| Compound | Space group | System | Theory | Remark | Mean atomic volume [Å^3/atom] | lab value |
|---|---|---|---|---|---|---|
| rhombohedral ordered Rb0.5Li0.5TaO3 | R32, rhombohedral | - | r2SCAN | - | 12.5 | - |
| tetragonal Cu3AsSe4 | I-42m, tetragonal | +3% uniaxial strain along [100] | PET-MAD-S 1.6 (machine-learned potential) | - | 21.5 | - |
| tetragonal WSO6 | P4/mmm, tetragonal | at 3 GPa | PET-MAD-S 1.6 (machine-learned potential) | - | 11.5 | - |
| In3As2Sb | I-4m2 | - | PBE+D3(BJ) | - | 30.4 | - |
| Ga5AlN4P2 | Cm | -2% biaxial strain in the (001) plane | MACE-MPA-0 (machine-learned potential) | - | 13.9 | - |
| orthorhombic ordered Hf0.5Zr0.5N | Pmma, orthorhombic | - | PET-MAD-S 1.6 (machine-learned potential) | - | 11.8 | - |
| cubic TiO2 | Fm-3m, cubic | - | PBEsol | - | 9.1 | TiO2 (P42/mnm): volume = 10.41 Å³/atom (diffraction) |
| orthorhombic GeSi2O6 | C222, orthorhombic | - | LDA | - | 14.1 | - |
| hcp Ag | - | - | PBE | - | 18.2 | volume = 17.81 Å³/atom (diffraction) |
| tetragonal Mn3O4 | I41/amd, tetragonal | - | PET-OMat-S (machine-learned potential) | not the ground state | 11.9 | volume = 11.16 Å³/atom (diffraction) |
| orthorhombic SnCs2Br3I3 | Fmm2, orthorhombic | +2.4% biaxial strain in the (100) plane | PET-MAD-S 1.6+D3(BJ) (machine-learned potential) | - | 39.9 | - |
| PbSb2O6 | P-31m | - | SevenNet-l3i5 (machine-learned potential) | - | 15.3 | volume = 14.49 Å³/atom (diffraction) |
| trigonal CdBeNCl | P3m1, trigonal | at 20 GPa | WC | - | 13.7 | - |
| cubic Cr4GaCuS8 | F-43m, cubic | -2% uniaxial strain along [111] | MACE-MPA-0 (machine-learned potential) | - | 17.7 | - |
| rhodochrosite (MnCO3) | - | - | LDA+U | - | 9.8 | volume = 10.32 Å³/atom (diffraction) |
| orthorhombic Au2Ag3Eu | Cmmm, orthorhombic | - | SevenNet-0 (machine-learned potential) | - | 21.8 | - |
| monoclinic ordered Mg0.5Zn0.5O | Cm, monoclinic | - | WC | - | 12.0 | - |
| monoclinic Pd7Pt7Li2 | Cm, monoclinic | -1.6% biaxial strain in the (010) plane | PET-OMat-S (machine-learned potential) | - | 14.8 | - |
| monoclinic ordered Ta0.5Nb0.5W | P2/m, monoclinic | -3% uniaxial strain along [010] | PBE | - | 16.8 | - |
| trigonal SnMo3S5Se3 | P3m1, trigonal | -1% uniaxial strain along [11-20] | PBE+D3(BJ) | - | 19.1 | - |
| hexagonal CdPbSSe | P-6m2, hexagonal | at 6 GPa | PET-OMAD-S+D3(BJ) (machine-learned potential) | - | 25.8 | - |
| trigonal Ti2MoN3 | P-3m1, trigonal | - | PBE | - | 9.8 | - |
| tetragonal ordered Hf0.5Zr0.25Ti0.25S2 | P-42m, tetragonal | - | SevenNet-l3i5 (machine-learned potential) | - | 20.3 | - |
| monoclinic W3GeSi5 | Cm, monoclinic | +3% uniaxial strain along [010] | PET-OMAD-S (machine-learned potential) | - | 13.9 | - |
| trigonal GaScCu2O4 | P-3m1, trigonal | - | PBE | - | 12.2 | - |
| rhombohedral NiCo3Si8 | R-3m, rhombohedral | at 10 GPa | PET-OMAD-S (machine-learned potential) | - | 11.9 | - |
| monoclinic V2MnO6 | C2/m, monoclinic | - | MACE-MPA-0 (machine-learned potential) | - | 14.5 | - |
| tetragonal Cd2K5As3 | I4/mmm, tetragonal | - | PBEsol | - | 29.5 | - |
| tetragonal AlNaTe2 | I4/mcm, tetragonal | - | PBEsol | - | 28.0 | - |
| L12 Co3Ta | - | -0.75% biaxial strain in the (110) plane | PBEsol | - | 11.5 | unstrained Co3Ta (Pm-3m): volume = 12.36 Å³/atom (diffraction) |
| orthorhombic H2Cd2SiO5 | Imm2, orthorhombic | - | MACE-MPA-0 (machine-learned potential) | - | 14.6 | - |
| trigonal TiSiC2 | P3m1, trigonal | +3.6% biaxial strain in the (0001) plane | PBE | - | 12.4 | - |